Calculated properties

* Sc4NCl5 (C2/m, monoclinic): vdW-DF3-opt2 theoretical density 3.31 g/cc, E_hull (compound itself excluded from the hull) -8 meV atom⁻¹, DOS at the Fermi level 0.15 per eV per atom
* CoRu3 (Cmmm, orthorhombic): r2SCAN meta-GGA theoretical bandgap energy 0.00 eV
* MoP (Pnma): r2SCAN meta-GGA theoretical bandgap energy 0.00 eV; vs lab value: MoP (P-6m2): band gap 0 eV (a metal, no gap)
* SrPd6P2 (Pa-3, cubic): r2SCAN meta-GGA G 38 GPa, Young's modulus E 104 GPa